First-principles data

Ge4S2SeTe in R3m | DFT (PBEsol) | single-crystal elastic constant C13 29.97 GPa | single-crystal elastic constant C33 56.94 GPa | single-crystal elastic constant C44 37.46 GPa | Voigt-Reuss-Hill Poisson ratio ν_VRH 0.243 | polycrystalline longitudinal elastic wave velocity vl 4.083 km/s | polycrystalline transverse sound velocity 2.379 km/s
L12 Pt3Sn in Pm-3m | vdW-DF2 | average volume per atom 18.6 Å³/atom; vs observed: volume = 16.00 Å³/atom (diffraction)
TiMnAl2 in P4/mmm, (110) surface, 3.9 Å film | SOGGA (remark: doubtful: it includes the strain energy of another functional's geometry) | E_surf 2.06 J m⁻²
IrCoPt in I4mm, Ni substituting for Ir (Ni_Ir), 1 of 18 replaced | SOGGA | D(E) averaged from about 0.4 eV below to about 0.4 eV above EF 1.270 states/eV per atom | DOS spin polarization near EF -2.22 % | maximum local spin moment 1.714 μB